First-principles data

Compound  Symmetry  Case  Method  Volume [Å³ per atom]  measured
K2NiF4-type Cs2CdCl4  I4/mmm  -  vdW-DF2  36  volume 33.36 Å³/atom (diffraction)
magnesium germanium nitride  R3m, no. 160  biaxially strained by -1.5% in the (0001) plane  optB88-vdW  12  -
Ti3ZrN4  Cmmm, no. 65  -  GFN1-xTB (tight binding)  9  -
CuCaN  P63/mmc, no. 194  -  LDA  13  -